Simulation summary

| Formula | Symmetry | System | Method | Remark | Result | lab value |
|---|---|---|---|---|---|---|
| LaPtIn3 | #107 | -2% biaxial strain in the (001) plane | r²SCAN | - | lowest optical phonon at the zone centre (negative if imaginary) 38.69 cm⁻¹ | - |
| GaSb (gallium(III) antimonide) | - | +1.2% biaxial strain in the (111) plane | r2SCAN+rVV10 | - | energy relative to the unstrained cell 3.033 meV/atom; mean in-plane stress, positive in tension 1.391 GPa | - |
| CdI2-type silicon(IV) sulfide | - | +1% uniaxial strain along [11-20] | HSE06+D3 | without LO-TO splitting | highest zone-center phonon frequency 591 cm-1 | unstrained SiS2 (bulk chain structure of edge-sharing tetrahedra, Ibam): highest zone-centre phonon 630 cm⁻¹ (Raman) |
| CoZn3 | I4/mmm | - | r²SCAN | doubtful: a missing or small moment may come from starting with too little spin, or none | lowest optical phonon at the zone centre (negative if imaginary) 140.4 cm⁻¹ | - |
| cubic cesium hexabromohafnate | - | - | PBEsol | without LO-TO splitting | highest zone-center phonon frequency 198 cm-1 | - |
| SrPd2Au4 | #139 | - | HSE06 | - | calculated band gap 0.0 eV | - |
| MoFe3 | I4/mmm | - | PBEsol | doubtful | net magnetic moment 0.2 μB/atom | - |
| MgCdHgZnTe4 | #6 | - | r2SCAN+D3(BJ) | - | hole mass (harmonic mean over directions) 0.231 m_e; energy of mixing from MgCd2ZnTe4 and MgHg2ZnTe4 in the Pmm2 structure 0.438 meV/atom | - |
| Ni7Cu | #225 | on the lattice of Pd7Cu | r²SCAN | - | lowest optical phonon at the zone centre (negative if imaginary) 61.21 cm⁻¹ | - |
| CuHg2AlSe4 | I-42m | - | r²SCAN | - | density 6.623 g/cm³; mean distance to the nearest neighbour 2.483 Å; lattice constant a 5.828 Å; lattice constant c 11.92 Å; mean distance from the Al site to its 4 nearest neighbours 2.418 Å | - |
| AgAlSiTe2Se2 | #5 | - | r2SCAN+D4 | - | formation energy -0.4 eV/atom | - |
| FrNa2AsTe4 | #121 | - | HSE06 | - | calculated smallest direct gap 1.170 eV | - |
| Hf3CN2 | #71 | on the lattice of Ti3CN2 | HSE12s | - | calculated band gap 0.0 eV | - |
| Sc2RuGa | #123 | at 1.5 GPa | HSE06 | - | volume 17 Å³/atom | - |
| ordered Sr0.25Ca0.75S | #123 | - | LDA | - | calculated band gap 2.1 eV | - |
| AgB | #166 | - | PBEsol | doubtful | mean Fermi velocity 7.595 10⁵ m/s | - |
| ScInGa2N4 | #10 | +3% uniaxial strain along [001] | r²SCAN | - | energy relative to the unstrained cell 8.302 meV/atom; uniaxial stress, positive in tension 8.112 GPa | - |
| Ir2PtNi | #119 | - | HSEsol | - | volume 13 Å³/atom | - |
| Ga3N2P | I-4m2 | - | LDA | - | density of states within about 0.2 eV of the Fermi level 0.059 states/eV per atom | - |
| RuO4 (ruthenium tetraoxide) | #121 | at 6 GPa | vdW-DF-C09 | without LO-TO splitting | highest zone-center phonon frequency 965 cm-1 | - |
| In3NAs2 | P3m1 | +2% biaxial strain in the (10-10) plane | PET-MAD-S 1.6 (machine-learned potential) | - | energy relative to the unstrained cell 7.269 meV/atom; mean in-plane stress, positive in tension 2.358 GPa | - |
| Mg2Cd3ZnO6 | C2 | - | r2SCAN+D3(BJ) | - | highest zone-centre vibration of the computed cell 649.5 cm⁻¹; energy of mixing from Mg5ZnO6 and Cd5ZnO6 in the P-4m2 structure 3.853 meV/atom | - |
| γ-Sr2GeSe4 | - | - | PBEsol | - | static dielectric constant 12 | - |
| KAg3Se2 | #164 | - | PET-MAD-S 1.6 (machine-learned potential) | - | shear modulus (Hill average) 8.56 GPa; Young's modulus (Hill average) 21.76 GPa; elastic constant C11 33.43 GPa; elastic constant C12 15.09 GPa; elastic constant C13 11.05 GPa; elastic constant C33 15.38 GPa | - |